First-principles data

α-manganese thiogallate
functional: HSE
calculated energy gap: 2.50 eV
experiment: MnGa2S4 (I-4): band gap = 3.75 eV (single crystal, along c, spectroscopic ellipsometry)

VMn2Se6 [C2/m, No. 12]
functional: r2SCAN+rVV10
calculated energy gap: 0.00 eV